DFT results

* Co3Pt in Pmmn, orthorhombic: r²SCAN maximum local magnetic moment 2.05 Bohr magnetons, volume magnetization μ0M 1.46 T, absolute DOS spin polarization at EF 51 %, energy by which FM order is favored over the best competing order 112 meV per magnetic atom; vs measured: Co3Pt (hexagonal, P63/mmc): saturation magnetisation = 1.382 T
* RhAu3Sb2 in P2/m, monoclinic: r²SCAN+rVV10 total magnetic moment per atom 0.00 μB/atom
* BiSc3O6 in P2/c, monoclinic: r²SCAN+rVV10 volume 12.8 Å3/atom
* FeNiAl2 in Fm-3m: r²SCAN formation enthalpy -0.45 eV atom⁻¹; vs measured: AlFe0.5Ni0.5 (alloy, Pm-3m): formation enthalpy = -89 kJ/mol (high-temperature direct synthesis calorimetry)
* MoReAlSi3 in P42/mnm, tetragonal: r²SCAN total magnetic moment per atom 0.00 μB/atom
* alpha-PbO2-type GeO2 in Pbcn: DD-RSH-CAM with spin-orbit coupling calculated DD-RSH-CAM minimum direct gap minus fundamental gap 0.00 eV
* Nb4Mn6BeZn in P-3m1, trigonal, double counting: fixed, bands: pbesol, kelvin: 600: PBEsol+DMFT at 600 K with a fixed double counting proportion of states on the magnetic ions at the poorer edge of the DMFT band gap, defined as 0 if the gap is absent or set by a broad band 0.00 %
* Zr8C4N3 in C2/m, monoclinic, (001) face: r²SCAN γ_surf 1.72 J m-2
* Mn2SiO5 in C2/c, monoclinic: r²SCAN+U mass density 4.02 g cm⁻³
* InC in C2/m, monoclinic: r²SCAN formation enthalpy 0.69 eV atom⁻¹
* YV2O5 in P21/c, monoclinic: r²SCAN+U volume 11.4 Å3/atom
* RbCuCoO2 in P21, monoclinic: r²SCAN+U mass density 4.23 g cm⁻³, energy above the lowest-energy combination of other phases 37 meV per atom